First-principles data

Compound & Space group & Case & Method & εs & measured \\
\hline
LaAgW₂O₈ (silver lanthanum tungstate) & I4̄ & - & PBEsol & 13.0 & - \\
zinc-blende ZnS & F-43m & +2.25% shear strain between [110] and [001] & r2SCAN+D3(BJ)-ATM & 8.4 & unstrained ZnS (F-43m): static permittivity = 8.9 (300 K, oscillator fit to infrared reflectivity) \\
InGaAl₃P₅ & Imm2 & (001) in-plane biaxial strain of +1% & PBEsol & 11.7 & - \\
Cs₂K₂OAt₂ & I4/mmm & - & r2SCAN & 6.8 & - \\
ScLiSTe & R3̄m & - & r2SCAN & 15.9 & - \\
Mg₆SO₃Se₂ & P1 & (100) in-plane biaxial strain of +2% & r2SCAN & 8.4 & - \\
PbZnSSe & P63mc & - & PBEsol & 11.5 & - \\
ZnHgTi₂O₆ & R3 & under uniaxial strain of +2.4% in the [0001] direction, other dimensions fixed & r2SCAN & 31.0 & - \\